With rVV10, we obtain for InGeS3 in C2/m, #12 (biaxially strained by -3% in the (001) plane) an atomic volume of 23.7 Å³ per atom.
With rev-vdW-DF2, we obtain for HfTaSe2Te2 in P2/m an electronic density of states near the Fermi level (within about 0.2 eV) of 0.472 states/eV per atom, a VRH shear modulus G of 22.67 GPa, a Young's modulus (Voigt–Reuss–Hill average) of 55.46 GPa and a Poisson's ratio (Voigt–Reuss–Hill average) of 0.223.
Calculations on Ba4TeO3 in Pm-3m with PET-MAD-S 1.6 (machine-learned potential) yield a bulk modulus K of 46 GPa.
With GAM, we obtain for TaLaCa2O6 in R-3, #148 a calculated band gap of 3.74 eV.
Calculations on rock salt cadmium monoxide (biaxially strained by -1.2% in the (001) plane) with HSE06 hybrid DFT yield an atomic volume of 12.9 Å³ per atom. When unstrained CdO (Fm-3m) is measured, the volume is 12.95 Å³/atom (diffraction).
With HSE06 hybrid DFT, we obtain for ScTa5 in Cmmm (on the lattice of ScMo5) an electronic density of states near the Fermi level (within about 0.2 eV) of 1.061 states/eV per atom.
Calculations on LuCsO2 in R-3m, #166 (cell parameters taken from CsLaO2) with vdW-DF2 yield a calculated band gap of 2.37 eV.
With GAM, we obtain for Tl2MgBaCl6 in R-3, #148 (remark: without LO-TO splitting) a top zone-centre optical mode of 240 cm^-1.